Formula; Space group; Case; Theory; Result; measured
hexagonal yttrium sesquioxide; P-3m1, no. 164; at 3 GPa; DFT (PBE); "lattice constant a 3.652 Å; lattice constant c 5.829 Å; density 5.568 g/cm³; mean distance to the nearest neighbour 2.268 Å; mean distance from the Y site to its 7 nearest neighbours 2.369 Å"; Y2O3 (cubic, Ia-3) at ambient pressure: density 5 g/cm³ (theoretical density, X-ray and pycnometer)
HfSe2Te2Zr; Pm, no. 6; -; DFT (LDA); volume 25.8 Å³/atom; -
wurtzite CuCl; P63mc; -; GFN1-xTB (tight binding); volume 20.9 Å³/atom; volume 21.25 Å³/atom (diffraction)
BiTeBr; Pnma; -; rVV10; hole mass (harmonic mean over directions) 2.308 m_e; -
zinc-blende ScN; F-43m; -; hybrid DFT (HSE06); theoretical smallest direct gap 3.612 eV; ScN (rock-salt, Fm-3m): smallest direct gap 2.1 eV
AsGaInSb; P3m1, no. 156; +1.6% biaxial strain in the (10-10) plane; DFT (LDA); volume 28.1 Å³/atom; -
Ge2MgO6Zn; R3, no. 146; -; rigid-ion Morse (force field); bulk modulus 189 GPa; -
wurtzite magnesium telluride; P63mc, no. 186; -; PBE0@PBE; theoretical band gap 3.82 eV; band gap 3.49 eV (β, wurtzite, direct)